Computed values

Crystal  Symmetry  Method  Volume [Å³ per atom]  experimental value
FeSi-type OsSi  P213  vdW-DF2  15.0  volume 13.22 Å³/atom (diffraction)